| compound | symmetry | case | measured | functional | remark | volume [Å³/atom] |
|---|---|---|---|---|---|---|
| lead zirconate titanate 50/50 | P4/mmm | pressurized to 6 GPa | - | SevenNet-0 (machine-learned potential) | - | 13.3 |
| ScNb2VB4 | Pm | - | - | r²SCAN+rVV10 | - | 11.1 |
| Sr3LiSbO6 | R-3c | - | - | revPBE | - | 14.9 |
| PtCoPd | P3m1 | - | - | EAM (force field) | - | 13.6 |
| GeSi6C6Sn | R3m | -2% uniaxial strain along [11-20] | - | MACE-MPA-0 (machine-learned potential) | - | 12.3 |
| Ta3Al3N8 | P-6 | pressurized to 10 GPa | - | CHGNet 0.3.0 (machine-learned potential) | - | 12.3 |
| Zn3Hg3S5Se | P3m1 | - | - | Stillinger-Weber (force field) | - | 22.9 |
| VTaCN | P31m | +1.5% strain applied along the [11-20] axis | - | PET-OMat-S (machine-learned potential) | - | 10.2 |
| ZnMgCd2Te4 | C2 | - | - | PBE | - | 34.0 |
| Al5Rh2Ru3 | P4/mmm | -2% isotropic strain within the (100) plane | - | PBEsol | - | 12.9 |
| fluorite-type cobalt disilicide | Fm-3m | pressurized to 6 GPa | CoSi2 (Fm-3m) at ambient pressure: volume 12.87 Å³/atom (diffraction) | PBE | - | 12.4 |
| CdAl13Co2 | Amm2 | -1% isotropic strain within the (001) plane | - | CHGNet 0.3.0 (machine-learned potential) | doubtful: it relaxed to a cell whose proportions differ from the given one's by over 8% | 16.9 |
| caesium chloride | Pm-3m | -3% isotropic strain within the (110) plane | unstrained CsCl (Pm-3m): volume 35.04 Å³/atom (diffraction) | MS2 | - | 34.0 |
| Pb2ScKO6 | Amm2 | pressurized to 8 GPa | - | PBEsol | - | 14.2 |
| PbGe3O8 | Immm | - | - | PBEsol | - | 10.6 |
| bct elemental tin | I4/mmm | - | volume 29.51 Å³/atom (diffraction) | PBEsol | - | 26.1 |